Computed values

orthorhombic H1 Mn1 O2 [Pnma], started as Pnma / DFT (r2SCAN) (remark: not the ground state) / maximum local spin moment: 3.780 μB / energy difference ΔE with respect to the P21/c phase: 2.02 meV per atom
O3-type NaCrO<sub>2</sub> / DFT (PBEsol) (remark: not the ground state) / maximum local spin moment: 2.827 μB
monoclinic potassium chromium oxide (K<sub>6</sub>Cr<sub>2</sub>O<sub>7</sub>) [P2<sub>1</sub>/c] / PBE+U / maximum local spin moment: 1.940 μB
cubic SrMnO<sub>3</sub> / optB88-vdW / maximum local spin moment: 2.328 μB; vs experimental value: ordered moment 2.6 μB (cubic perovskite, for Mn)
hexagonal Ba-Ni-Al compound BaNi<sub>2</sub>Al<sub>9</sub> [P6/mmm] / DFT (PBE) / maximum local spin moment: 0.000 μB
CaMnO2 [C2/m], -2.4% biaxial strain in the (001) plane / DFT-LDA / maximum local spin moment: 4.306 μB
orthorhombic Ca1 Cr1 Ge1 O4 [Pnma] / PBE+U / maximum local spin moment: 3.750 μB
rhombohedral iron cobalt silicide (Fe<sub>3</sub>Co<sub>3</sub>Si<sub>2</sub>) [R3m], -4.5% biaxial strain in the (0001) plane, other dimensions held / DFT-LDA / maximum local spin moment: 2.728 μB
orthorhombic lithium nickel fluoride (LiNiF<sub>4</sub>) [Cmmm] / PBE+U / maximum local spin moment: 2.348 μB
B20 MnSi / hybrid DFT (HSE06) / maximum local spin moment: 1.212 μB; vs experimental value: ordered moment 0.4 μB (cubic B20, for Mn, 0 K)
tetragonal lithium cobalt niobium oxide (LiCoNbO<sub>4</sub>) [P4<sub>3</sub>22] / PBE+U / maximum local spin moment: 2.690 μB
Sc2V3InO9 [P63cm] / PBE+U / maximum local spin moment: 1.840 μB
cubic Nb-V compound NbV [Pm-3m], on the lattice of NbW / DFT-LDA (remark: doubtful) / maximum local spin moment: 0.000 μB
monoclinic potassium iron selenide (KFeSe<sub>2</sub>) [C2/c], +2% biaxial strain in the (001) plane / DFT (PBEsol) / maximum local spin moment: 2.646 μB / strain-induced change in total energy: 2.313 meV per atom / mean in-plane stress (negative in compression): 0.689 GPa; vs experimental value: unstrained KFeSe2 (C2/c): ordered moment 3 μB (for Fe, moment perpendicular to chain)
orthorhombic thallium cobalt hafnium fluoride (TlCoHfF<sub>7</sub>) [Cmcm] / DFT (r2SCAN) / maximum local spin moment: 2.770 μB
MnPS3, sheet / DFT (PBEsol) (remark: not the ground state) / maximum local spin moment: 4.137 μB
cubic lithium manganese iron oxide (LiMn<sub>4</sub>Fe<sub>3</sub>O<sub>12</sub>) [Im-3] / DFT (r2SCAN) / maximum local spin moment: 4.010 μB
rhodochrosite (MnCO3) [R-3c], -0.5% uniaxial strain along [11-20] / DFT (PBEsol) / maximum local spin moment: 4.117 μB / strain-induced change in total energy: 0.125 meV per atom / tension-positive uniaxial stress: -0.756 GPa; vs experimental value: unstrained MnCO3 (calcite, R-3c): ordered moment 5 μB (for Mn)
trigonal nickel bromide (NiBr<sub>2</sub>) [P-3m1] / DFT-LDA / maximum local spin moment: 1.337 μB; vs experimental value: NiBr2 (CdCl2 type, R-3m): ordered moment 2 μB (for Ni)
LiSr2Fe3O6 [Fmmm] / DFT (r2SCAN) / maximum local spin moment: 3.390 μB
monoclinic As1 Cu1 Mn2 Se4 [Cm], +2% biaxial strain in the (001) plane, other dimensions held / DFT (PBEsol) / maximum local spin moment: 3.954 μB / strain-induced change in total energy: 5.721 meV per atom / mean in-plane stress (negative in compression): 2.093 GPa
hexagonal Cl3 In2 Mn2 N3 [P-6m2], on the lattice of Y2Mn2N3Cl3 / hybrid DFT (HSE06) / maximum local spin moment: 4.063 μB
V3BiO4F6 [I4/mmm] / DFT (r2SCAN) / maximum local spin moment: 1.770 μB
orthorhombic strontium cobalt antimonide (Sr<sub>3</sub>Co<sub>4</sub>Sb<sub>4</sub>) [Fmm2] / DFT (PBE) / maximum local spin moment: 0.860 μB